* Sc3GaN4 [I4/mmm], (100) surface, 9.0 Å film: HSE computed band gap 2.06 eV
* AlScIn2N4(010) [Cm, monoclinic], 6.9 Å thick layer: r²SCAN (remark: doubtful: it includes the strain energy of another functional's geometry) surface energy 1.51 J/m²
* cubic zinc sulphide: PET-OMAD-S (machine-learned potential) volume 19.2 Å³ per atom [expt.: volume 20.51 Å³/atom (diffraction)]
* Nb6BC3 [Amm2, orthorhombic]: GGA-PBEsol density of states within about 0.4 eV of the Fermi level 0.400 states/eV per atom, energy of mixing from Nb3B2 and Nb3C2 in the P4/mbm structure 14.60 meV/atom